| Crystal | Space group | Case | experimental value | Theory | Result |
|---|---|---|---|---|---|
| C6H12Cl2HgN4Te3 | P-1 | - | - | DD-r²SCANH | theoretical band gap 3.56 eV |
| Hg4ZnSeTe4 | I-4m2 | +1% biaxial strain in the (001) plane | - | r²SCAN | strain energy 0.821 meV per atom; mean in-plane stress σ_∥ (positive = tensile) 0.402 GPa |
| Ta5Mn4Fe intermetallic | P4/mmm | - | - | PET-OMat-S (machine-learned potential) | incompressibility 224 GPa |
| C4H4N6S2 | C2/c | at 2 GPa | C4H4N6S2 (C2/c) at ambient pressure: volume 11.82 Å³/atom (293 K, diffraction) | HSE06+D3(BJ) | volume 10.4 Å3/atom |